Computed values

AlGa3As2Sb2 (space group R3m, #160)
functional: r2SCAN
compression modulus: 60 GPa

β-cristobalite silica (space group I-42d, #122), [110] axis strained by +2%, remaining dimensions unchanged
functional: r2SCAN
E_strained − E_unstrained: 0.698 meV per atom
uniaxial tensile stress (negative in compression): 1.176 GPa

BaInAlTe4 (space group P4/nbm)
functional: PBEsol
theoretical energy band gap: 0.82 eV

PdCuAu6Sc4 (space group I4mm, #107)
functional: SevenNet-0 (machine-learned potential)
minimum optical phonon frequency ω_min at the Γ point (imaginary modes negative): 22.70 cm⁻¹

monoclinic lanthanum niobate, under uniaxial strain of -0.8% in the [001] direction
functional: WC
atomic volume: 13.6 Å^3/atom
measured: unstrained LaNbO4 (C2/c): volume 13.95 Å³/atom (diffraction)

magnesium sulfide (space group R3m, #160)
functional: AM05
atomic volume: 22.8 Å^3/atom
measured: MgS (Fm-3m): volume 17.61 Å³/atom (diffraction)

Ga2In2P3As (space group Cmm2, #35)
functional: PET-OMAD-S (machine-learned potential)
atomic volume: 23.3 Å^3/atom

TiZrGe (space group P4/nmm)
functional: r2SCAN
remark: doubtful: the average over energy may be far from the value at the Fermi level itself, and can even change the other way
density of states within about 0.2 eV of the Fermi energy: 0.793 states/eV per atom

InV6Sb (space group Pm-3, #200)
functional: LDA
density of states within about 0.2 eV of the Fermi energy: 1.595 states/eV per atom

La4N3 (space group I4/mmm, #139)
functional: r2SCAN+SOC
ΔHf: -1.30 eV/atom

AlMn3V2 (space group Cmmm, #65), under uniaxial strain of +0.8% in the [100] direction
functional: r2SCAN+rVV10
remark: doubtful
magnetization M: 0.68 Bohr magnetons per atom

Mg5Sr (space group P6/mmm, #191)
functional: PBEsol
c-axis resistivity scaling figure of merit (ρ0λ): 12.68 10⁻¹⁶ Ω m²